Simulation summary

| crystal | symmetry | case | method | remark | result | experiment |
|---|---|---|---|---|---|---|
| Hf$_{2}$GeSiO$_{8}$ | I$\bar{4}$ | +1% (001) biaxial strain | HSE06@PBE | - | computed min. direct gap 6.567 eV | - |
| CdS | R3m | +3% uniaxial strain along [1-100], other dimensions held | DFT (LDA) | - | computed min. direct gap 1.083 eV | unstrained CdS (P63mc): band gap 2.42 eV |
| WSeTe | P$\bar{3}$m1 | - | HSE06+D3(BJ) | - | computed min. direct gap 0.909 eV | - |
| SrCu$_{2}$O$_{2}$ | I4$_{1}$/amd | +3% (100) biaxial strain | DFT-r2SCAN | - | computed min. direct gap 1.937 eV | SrCu2O2 (I41/amd): band gap 3.2 eV (p-type) |
| PbZnTe2 | R3m | - | DD-r2SCANH | - | computed min. direct gap 1.451 eV | - |
| Mg$_{2}$CdS$_{2}$Te | Cmc2$_{1}$ | - | GLLB-SC | - | computed min. direct gap 4.023 eV | - |
| CuNCO | P2$_{1}$/m | -1.5% (001) biaxial strain | evGW@r2SCAN | - | computed min. direct gap 5.318 eV | - |
| CdSbO$_{2}$F | P2$_{1}$/m | uniaxial strain ∥ [010]: -1% | r2SCAN+rVV10 | - | computed min. direct gap 2.444 eV | - |
| SiS | Cmc21 | +2.25% uniaxial strain along [100], other dimensions held | HSE06+D3(BJ) | doubtful: the cells may differ in a second way, such as a distortion that only some of them made, so their differences needn't come from the stated change | computed min. direct gap 0.772 eV | - |
| SnGe2SiS8 | P-4 | on the lattice of SnGe2SiSe8 | DFT-r2SCAN | - | computed min. direct gap 2.709 eV | - |
| Sr$_{3}$CaO$_{12}$ | C2 | shear strain of +5.4% between the [010] and [001] directions | DFT-HSE06 | - | computed min. direct gap 4.548 eV; hole effective mass (harmonic mean over directions) 2.229 m₀ | - |
| Zr$_{2}$TiS$_{4}$Se$_{2}$ | P3m1 | - | r2SCANh | - | computed min. direct gap 0.826 eV | - |
| In3Ga4AlAs8 | Pm | - | GW (G0W0 from r2SCAN) | - | computed min. direct gap 0.759 eV; 50th-percentile optical transition energy 4.508 eV | - |
| CdAl4As2P2S | Pm | +1.5% biaxial strain in the (001) plane, other dimensions held | HSEsol | - | computed min. direct gap 2.291 eV | - |
| Ca$_{4}$N$_{2}$HCl | R$\bar{3}$m | at the lattice parameters of Sr$_{4}$N$_{2}$HCl | evGW0@r2SCAN | - | computed min. direct gap 3.343 eV | - |
| PtSCl$_{2}$ | P$\bar{1}$ | -2.4% (100) biaxial strain | DD-RSH-CAM | - | computed min. direct gap 3.555 eV | - |
| Be$_{2}$Ge$_{2}$P$_{3}$Sb | C2 | at the lattice parameters of Be$_{2}$Ge$_{2}$P$_{3}$As | HSE12s | - | computed min. direct gap 1.236 eV | - |
| PdO$_{2}$F$_{2}$ | P$\bar{1}$ | at 1 gigapascals | DFT (LDA) | - | computed min. direct gap 0.940 eV | - |
| Al$_{3}$InN$_{4}$ | Pm$\bar{3}$m | - | LDA (VWN) | - | computed min. direct gap 3.172 eV | - |
| Hf2ZrTiO8 | C2/m | +1.5% biaxial strain in the (001) plane, other dimensions held | DD-r2SCANH | - | computed min. direct gap 4.477 eV | - |
| α-quartz SiO$_{2}$ | - | shear strain of +4.5% between the [0001] and [11$\bar{2}$0] directions | DD-r2SCANH | - | computed min. direct gap 10.57 eV | unstrained SiO2 (P42/mnm): optical gap 8.75 eV (single crystal, 290 K, optical absorption threshold) |
| rhombohedral perovskite LaAlO$_{3}$ | - | - | DFT-HSE06 | - | computed min. direct gap 5.547 eV | band gap 5.6 eV (single crystal, optical measurement) |
| Cs$_{4}$K$_{2}$SbP | P$\bar{6}$m2 | - | DFT-HSE06 | - | computed min. direct gap 0.854 eV | - |
| CdZn$_{4}$O$_{5}$ | I4/mmm | - | DFT-HSE06 | - | computed min. direct gap 3.097 eV | - |